Computed values

- FeAl₂Si (iron aluminum silicide) [P4₂/mnm]: r²SCAN net magnetic moment μ 0.2 μB/atom
- Cs₂RuOs(CN)₆ [Fm3̄m]: r²SCAN+rVV10 net magnetic moment μ 0.0 μB/atom
- Y₂MgAg₆ intermetallic [I4/mmm]: r²SCAN net magnetic moment μ 0.0 μB/atom
- Ag₃Ru₄Te₈SeCl [Pmn2₁]: r²SCAN net magnetic moment μ 0.0 μB/atom
- Bi₂PTe₃Br₃ [P31m]: rev-vdW-DF2 net magnetic moment μ 0.0 μB/atom
- GaI (gallium monoiodide) [Fm3̄m]: r²SCAN+D4 net magnetic moment μ 0.0 μB/atom
- HfW₂O₈ (hafnium tungstate) [C2/c]: r²SCANh net magnetic moment μ 0.0 μB/atom
- Li6GeSbSe2 [I4/mmm]: vdW-DF3-opt2 net magnetic moment μ 0.0 μB/atom
- Fe₃GeTe₂ (FGT) [P6₃/mmc]: r²SCAN (remark: the magnetic order is undecided) net magnetic moment μ 1.2 μB/atom; vs expt.: saturation moment per atom 0.7391 μB (2 K, vibrating-sample magnetometry)
- LuMgF₅ (lutetium magnesium fluoride) [P2₁/c]: r²SCAN net magnetic moment μ 0.0 μB/atom
- Ta₄Ag₇Al₂₉ intermetallic [P4/mmm]: r²SCAN net magnetic moment μ 0.0 μB/atom
- ZrPd₂ intermetallic [I4/mmm]: r²SCAN net magnetic moment μ 0.0 μB/atom
- SbB3O6 [P213]: HSE net magnetic moment μ 0.0 μB/atom
- TiNBr (titanium nitride bromide) [P4/nmm]: r²SCAN+rVV10 net magnetic moment μ 0.0 μB/atom
- LuBN2 [P21]: r²SCAN net magnetic moment μ 0.0 μB/atom
- Nd₂BeBO₂ [Immm]: r²SCAN (remark: 4f moments left out) net magnetic moment μ 0.0 μB/atom
- MnPd₇ intermetallic [P6̄m2]: r²SCAN net magnetic moment μ 0.8 μB/atom
- HfMo₃O₈ (hafnium molybdenum oxide) [P3m1]: r²SCAN net magnetic moment μ 0.0 μB/atom
- Bi₇Mg₅SiB₁₅O₄₀ [P1]: HSE net magnetic moment μ 0.0 μB/atom
- Ti₃Mo₄C₇ (titanium molybdenum carbide) [R3]: r²SCAN net magnetic moment μ 0.0 μB/atom
- LiBaN (lithium barium nitride) [Pca2₁]: r²SCAN+rVV10 net magnetic moment μ 0.0 μB/atom
- Sr2AlRhO6 [Cm]: r²SCAN (remark: the magnetic order is undecided) net magnetic moment μ 0.0 μB/atom
- ReRuOs intermetallic [Ama2]: r²SCAN net magnetic moment μ 0.0 μB/atom
- BaPdP (barium palladium phosphide) [P2₁/c]: r²SCAN+rVV10 net magnetic moment μ 0.0 μB/atom